Calculated properties

Compound, Space group, Case, experimental value, Method, Result
ordered Sn1.5Ge1.5N4, "P-6, hexagonal", "S on the N site (S_N) (next to 1 Ge and 2 Sn), 1/16 substitution", -, r2SCAN, unit-cell parameter a 8.431 angstrom; lattice constant c 3.302 angstrom; ⟨d⟩ from the doped site to its 3 NNs 2.446 angstrom; change in cell volume per atom 3.227 %
tungsten mononitride, "P63/mmc, hexagonal", -, -, PBEsol, unit-cell parameter a 2.831 angstrom; lattice constant c 11.49 angstrom
Pb2ZrTiO6, P4mm, -, -, PBEsol, unit-cell parameter a 3.994 angstrom; lattice constant c 8.411 angstrom
SnMoS4, "P-6m2, hexagonal", "Cl on the S site (Cl_S) (next to 3 Sn), Cl doping level: 25%", -, r²SCAN+D3(BJ), unit-cell parameter a 3.363 angstrom; lattice constant c 12.66 angstrom; ⟨d⟩ from the doped site to its 3 NNs 2.792 angstrom; change in cell volume per atom 3.143 %
HgZn2S3, "P3m1, trigonal", "Se on the S site (Se_S) (site 5 of 6), 1/18 substitution", -, r2SCAN, unit-cell parameter a 3.916 angstrom; lattice constant c 19.66 angstrom; ⟨d⟩ from the doped site to its 4 NNs 2.571 angstrom; change in cell volume per atom 0.718 %
romarchite (stannous oxide), -, -, "a = 3.77 Å (tetragonal), density 6.45 g/cm³ (tetragonal, 298 K)", rev-vdW-DF2, unit-cell parameter a 3.846 angstrom; lattice constant c 4.845 angstrom; D_calc 6.243 g/cm^3; nearest-neighbor distance averaged over all atoms 2.246 angstrom; average layer-to-layer distance 4.846 angstrom
rock-salt hafnium mononitride, "Fm-3m, cubic", "Se on the N site (Se_N), 1/16 substitution", -, r2SCAN, unit-cell parameter a 4.579 angstrom; ⟨d⟩ from the doped site to its 6 NNs 2.513 angstrom; change in cell volume per atom 4.533 %
Bi5Sb3, "R3m, rhombohedral", "As on the Sb site (As_Sb), 1/12 substitution", -, r2SCAN, unit-cell parameter a 8.901 angstrom; lattice constant c 12.16 angstrom; ⟨d⟩ from the doped site to its 3 NNs 2.822 angstrom; change in cell volume per atom -0.736 %
TaMoS4, "P-6m2, hexagonal", "As on the S site (As_S) (next to 3 Ta), 1/16 substitution", -, PBE+D3(BJ), unit-cell parameter a 3.219 angstrom; lattice constant c 12.11 angstrom; ⟨d⟩ from the doped site to its 3 NNs 2.639 angstrom; change in cell volume per atom 0.259 %
PdSe2, Pa-3, -, -, r2SCAN, unit-cell parameter a 6.238 angstrom
TiSiC2, "P3m1, trigonal", -, -, r2SCAN, unit-cell parameter a 3.188 angstrom; lattice constant c 21.29 angstrom
WAl5, "P6322, hexagonal", -, -, r2SCAN, unit-cell parameter a 4.865 angstrom; lattice constant c 8.824 angstrom
ordered InP0.5As0.5, "P213, cubic", "Te on the P site (Te_P), Te doping level: 12.5%", -, PBE, unit-cell parameter a 7.489 angstrom; ⟨d⟩ from the doped site to its 4 NNs 2.970 angstrom; change in cell volume per atom 2.862 %
Ta2NbCN2, "Amm2, orthorhombic", -, -, LDA, unit-cell parameter a 2.889 angstrom; b-axis lattice constant 9.110 angstrom; lattice constant c 5.155 angstrom; D_calc 12.11 g/cm^3; nearest-neighbor distance averaged over all atoms 2.080 angstrom; minimum nearest-neighbour distance 2.036 angstrom
malayaite (CaSnSiO5), -, "Nb on the Si site (Nb_Si), 1/4 substitution", -, PBEsol, unit-cell parameter a 6.754 angstrom; b-axis lattice constant 9.064 angstrom; lattice constant c 7.263 angstrom; ⟨d⟩ from the doped site to its 4 NNs 1.851 angstrom; change in cell volume per atom 4.484 %
yttrium pyrosilicate, -, "thin (110)-oriented layer, ~11 Å thick", -, PBE, unit-cell parameter a 4.782 angstrom; b-axis lattice constant 5.700 angstrom; nearest-neighbor distance averaged over all atoms 1.749 angstrom; out-of-plane distance between the outermost atoms 9.704 angstrom
Zr3VC4, "Pm-3m, cubic", "Sc on the vanadium site (Sc_V), 1/4 substitution", -, PBEsol, unit-cell parameter a 4.593 angstrom; ⟨d⟩ from the doped site to its 6 NNs 2.401 angstrom; change in cell volume per atom 2.402 %
In2Al2SbAs3, "R3m, rhombohedral", "Ga on the Al site (Ga_Al) (next to 1 As and 3 Sb), 1/8 substitution", -, PBEsol, unit-cell parameter a 4.248 angstrom; lattice constant c 41.60 angstrom; ⟨d⟩ from the doped site to its 4 NNs 2.575 angstrom; change in cell volume per atom -0.145 %
Hf2ZrS2Se4, "P3m1, trigonal", -, -, r²SCAN+D3(BJ), unit-cell parameter a 3.718 angstrom; lattice constant c 18.24 angstrom
NbPSe, "Immm, orthorhombic", -, "a = 3.462, b = 4.821, c = 12.33 Å (diffraction, on the paper's own axes)", PBEsol, unit-cell parameter a 3.429 angstrom; b-axis lattice constant 4.806 angstrom; lattice constant c 12.40 angstrom; D_calc 6.596 g/cm^3; nearest-neighbor distance averaged over all atoms 2.507 angstrom; minimum nearest-neighbour distance 2.265 angstrom
CuAu-ordered GaAs0.5Sb0.5, -, biaxially strained by +2.4% in the (001) plane, -, PBEsol, unit-cell parameter a 4.278 angstrom; lattice constant c 5.737 angstrom
Sn2S2SeTe, "P3m1, trigonal", "Br on the Te site (Br_Te), (0001) biaxial strain ε_∥ = -2% (ordered-cell indexing), 1 of 4 sublattice sites", -, PBE+D3(BJ), unit-cell parameter a 3.715 angstrom; lattice constant c 12.36 angstrom; ⟨d⟩ from the doped site to its 3 NNs 2.928 angstrom; change in cell volume per atom -0.087 %
Ca5Si3, "Fmmm, orthorhombic", "Ni on the Si site (Ni_Si) (8-fold site), 1/12 substitution", -, PBEsol, unit-cell parameter a 10.69 angstrom; b-axis lattice constant 10.69 angstrom; lattice constant c 14.49 angstrom; ⟨d⟩ from the doped site to its 8 NNs 3.172 angstrom; change in cell volume per atom -0.475 %
CrFeO3, "R-3, rhombohedral", "Co on the Fe site (Co_Fe), 1/8 substitution", -, r2SCAN, unit-cell parameter a 4.997 angstrom; lattice constant c 13.60 angstrom; ⟨d⟩ from the doped site to its 3 NNs 1.957 angstrom; change in cell volume per atom -0.371 %
Li2Fe2PSb, P4mm, -, -, PBEsol, unit-cell parameter a 3.808 angstrom; lattice constant c 6.204 angstrom; D_calc 5.136 g/cm^3; nearest-neighbor distance averaged over all atoms 2.420 angstrom; average nearest-neighbor distance around Sb (CN = 4) 2.487 angstrom
InAlAsSb, "Pmm2, orthorhombic", "Cd on the Al site (Cd_Al), 1/8 substitution", -, PBEsol, unit-cell parameter a 4.308 angstrom; b-axis lattice constant 4.346 angstrom; lattice constant c 6.141 angstrom; ⟨d⟩ from the doped site to its 4 NNs 2.696 angstrom; change in cell volume per atom 0.874 %
orthorhombic PtSi, Pnma, "Sb substituting for Si, 6.25% Sb", -, PBE, unit-cell parameter a 5.754 angstrom; b-axis lattice constant 3.650 angstrom; lattice constant c 6.004 angstrom; ⟨d⟩ from the doped site to its 8 NNs 2.792 angstrom; change in cell volume per atom 2.574 %
Cd4S3Se, Pmm2, "Al substituting for Cd (next to 4 S), 1 in 16", -, r2SCAN, unit-cell parameter a 4.194 angstrom; b-axis lattice constant 8.400 angstrom; lattice constant c 5.919 angstrom; ⟨d⟩ from the doped site to its 4 NNs 2.298 angstrom; change in cell volume per atom -0.554 %
ScInN2, R-3m, -, -, PBEsol, unit-cell parameter a 3.252 angstrom; lattice constant c 15.57 angstrom; D_calc 6.561 g/cm^3; nearest-neighbor distance averaged over all atoms 2.264 angstrom; minimum nearest-neighbour distance 2.245 angstrom
Ta2WMoS8, "Pmm2, orthorhombic", "Cl on the S site (Cl_S) (next to 1 Mo and 2 Ta), Cl doping level: 6.25%", -, r²SCAN+D3(BJ), unit-cell parameter a 3.247 angstrom; b-axis lattice constant 12.24 angstrom; lattice constant c 5.637 angstrom; ⟨d⟩ from the doped site to its 3 NNs 2.509 angstrom; change in cell volume per atom -0.188 %
HfZrS2Te2, P3m1, "I substituting for Te (next to 3 Hf), 25% I", -, PBE+D3(BJ), unit-cell parameter a 3.743 angstrom; lattice constant c 12.57 angstrom; ⟨d⟩ from the doped site to its 3 NNs 2.942 angstrom; change in cell volume per atom 0.230 %
ordered Hf0.75Zr0.25O2, "I-42m, tetragonal", "Cu on the Hf site (Cu_Hf) (site 1 of 2), 1/6 substitution", -, r2SCAN, unit-cell parameter a 5.039 angstrom; lattice constant c 10.38 angstrom; ⟨d⟩ from the doped site to its 4 NNs 1.942 angstrom; change in cell volume per atom -0.471 %